According to DFT-LDA, BAlSbAs (space group Cm) (remark: doubtful: so small a gap may close between the k-points) has a calculated bandgap of 0.02 eV.
At the PBE+D3(BJ) level, SnSSe (space group P3m1) (P3m1 order with 20% unlike pairs) shows a calculated bandgap of 0.52 eV. When SnSSe (alloy, P-3m1) is measured, the band gap is 1.59 eV (nanostructure, diffuse reflectance).